Simulation summary

CuPt-ordered InAlP2 in R3m by HSE06@PBE => calculated band gap 2.1 eV [experimental value: Al0.5In0.5P (alloy, F-43m): smallest direct gap 2.61 eV (film, 6e+17 carriers per cm³, p-type cladding layer in laser structure, photoreflectance)]
rock-salt lanthanum nitride in Fm-3m, strained +3% in shear between [110] and [001] by DFT-PBEsol => calculated band gap 0.0 eV
cubic dicalcium silicide by GW (G₀W₀@PBEsol) => calculated band gap 1.1 eV [experimental value: Ca2Si (Pnma): band gap 0.9 eV (298 K, from conductivity slope or optical absorption edge, not stated which)]
ReSSe in P3m1 by PBE+D3(BJ) => calculated band gap 0.0 eV [experimental value: ReSSe (alloy, P-1): optical gap 1.39 eV (exciton peak in optical absorption)]